{"compound": "CuWS2Se2", "space_group": "P-3m1, #164", "method": "rev-vdW-DF2", "formation energy [eV/atom]": -0.12}
{"compound": "NiCu5", "space_group": "P2/m", "method": "TM", "remark": "doubtful: it includes the strain energy of another functional's geometry", "formation energy [eV/atom]": 0.00}
{"compound": "Cs2NaTiCl6", "space_group": "Fm-3m, #225", "system": "at 1.5 GPa", "method": "PET-OMat-S (machine-learned potential)", "volume [Å³/atom]": 27.5}
{"compound": "MoNiAg2Al6", "space_group": "Amm2", "system": "at 6 GPa", "method": "r2SCAN", "longest distance from Ni to its first shell of neighbours [Å]": 2.779, "change in volume [%]": -4.254}
{"compound": "Pb3S2Te", "space_group": "C2/c", "method": "r2SCAN", "remark": "doubtful", "electron effective mass [m_e]": 0.17}
{"compound": "V3In", "space_group": "P63/mmc, #194", "method": "RPA@r2SCAN", "formation energy [eV/atom]": 0.08}
{"compound": "TiSnS2Se2", "space_group": "C2/m", "method": "LDA", "formation energy [eV/atom]": -0.89}
{"compound": "CoAl4Cu3", "space_group": "P3m1, #156", "method": "PET-OMat-S (machine-learned potential)", "bulk modulus [GPa]": 115}
{"compound": "InFe5S8", "space_group": "C2/m, #12", "method": "r2SCAN", "magnetic moment [μB/atom]": 0.40}
{"compound": "Sc6AsS4", "space_group": "Cmcm", "method": "PBEsol", "remark": "without LO-TO splitting", "highest zone-center phonon [cm-1]": 401}
{"compound": "Cr3Sn", "space_group": "Pm-3n", "method": "PBEsol", "formation energy [eV/atom]": 0.22}
{"compound": "YPt2Ge2", "space_group": "P4/nmm, #129", "method": "r2SCAN", "lowest optical phonon at the zone centre (negative if imaginary) [cm⁻¹]": 39.32}
{"compound": "Pt2Ni3B2", "space_group": "C2/m, #12", "system": "at 3 GPa", "method": "LDA (VWN)", "density of states within about 0.2 eV of the Fermi level [states/eV per atom]": 0.481}
{"compound": "K2CaMn2Te4", "space_group": "Cm", "method": "r2SCAN", "volume [Å³/atom]": 33.6}
{"compound": "MnN", "space_group": "I4/mmm, #139", "method": "LDA", "density of states within about 0.4 eV of the Fermi level [states/eV per atom]": 0.685, "largest spin moment on one atom [μB]": 2.654, "experimental value": "MnN (theta-MnN, tetragonally distorted NaCl type, I4/mmm): ordered moment 3.3 μB (for Mn, 300 K, neutron powder diffraction)"}
{"compound": "VZr2TaSi4", "space_group": "Pmmm, #47", "system": "at 12 GPa", "method": "r2SCAN", "calculated band gap [eV]": 0.00}
{"compound": "V5S2", "space_group": "I4/mmm, #139", "method": "MACE-MPA-0 (machine-learned potential)", "remark": "doubtful: it includes the strain energy of another functional's geometry", "formation energy [eV/atom]": -0.50}
{"compound": "Li2TlICl2", "space_group": "I-42m, #121", "method": "AM05", "electron effective mass [m_e]": 0.56}
{"compound": "Au8In", "space_group": "I4/mmm, #139", "system": "-2.25% uniaxial strain along [110], other dimensions held", "method": "r2SCAN", "mean distance to the nearest neighbour [Å]": 2.889, "shortest distance from In to its first shell of neighbours [Å]": 2.891, "longest distance from In to its first shell of neighbours [Å]": 2.946}
{"compound": "TlInCuCl2Br2", "space_group": "I4mm, #107", "method": "PBEsol+DMFT", "largest lasting moment of a d shell in the paramagnet [μB]": 0.003, "largest instantaneous moment of a d shell [μB]": 0.150, "mass enhancement of the quasiparticles": 1.000}
{"compound": "CoIrSb2O8", "space_group": "P-1, #2", "system": "+1.5% biaxial strain in the (010) plane, other dimensions held", "method": "r2SCAN", "mean distance to the nearest neighbour [Å]": 1.929, "shortest distance from O to its first shell of neighbours [Å]": 1.863, "longest distance from O to its first shell of neighbours [Å]": 2.123}
{"compound": "beta-WB", "system": "-1.2% biaxial strain in the (001) plane", "method": "PBEsol", "density of states within about 0.2 eV of the Fermi level [states/eV per atom]": 0.379, "mean Fermi velocity [10⁵ m/s]": 6.784, "energy relative to the unstrained cell [meV/atom]": 5.693, "mean in-plane stress, positive in tension [GPa]": -7.793}
{"compound": "Na2ThAs2", "space_group": "P-3m1, #164", "method": "r2SCAN+SOC", "calculated smallest direct gap [eV]": 1.827}
{"compound": "Nb4Au", "space_group": "Fmmm, #69", "system": "+2.4% uniaxial strain along [001]", "method": "r2SCAN", "lattice constant a [Å]": 3.397, "lattice constant b [Å]": 4.386, "lattice constant c [Å]": 23.99, "density [g/cm³]": 10.56, "mean distance to the nearest neighbour [Å]": 2.774, "shortest distance from Au to its first shell of neighbours [Å]": 2.774}
{"compound": "Sc2Ag", "space_group": "I4/mmm, #139", "method": "MACE-MPA-0 (machine-learned potential)", "formation energy [eV/atom]": -0.16}
{"compound": "AgAuSnO2", "space_group": "C2/c, #15", "method": "r2SCAN", "elastic Debye temperature [K]": 191.4}
{"compound": "CuAu2Sb", "space_group": "Pmmm, #47", "method": "r2SCAN", "volume [Å³/atom]": 20.2}
{"compound": "Ba3SrFe2Se9", "space_group": "P3m1", "method": "WC", "remark": "not the ground state", "magnetic moment [μB/atom]": 0.00}
{"compound": "CoPtNiSi3", "space_group": "Pmm2, #25", "system": "-0.5% biaxial strain in the (100) plane", "method": "TPSS", "density of states within about 0.2 eV of the Fermi level [states/eV per atom]": 0.544}
{"compound": "TaMoSi2C4", "space_group": "P3m1, #156", "system": "P3m1 order with 10% unlike pairs", "method": "PBEsol", "formation energy [eV/atom]": 0.14}
{"compound": "Ge7Si4C3", "space_group": "R3m, #160", "system": "+1.6% biaxial strain in the (0001) plane", "method": "r2SCAN", "density of states within about 0.4 eV of the Fermi level [states/eV per atom]": 0.065, "energy relative to the unstrained cell [meV/atom]": 5.839, "mean in-plane stress, positive in tension [GPa]": 3.426}
{"compound": "Mg2Zn2S3Se", "space_group": "R3m", "method": "HSE06", "calculated band gap [eV]": 2.91}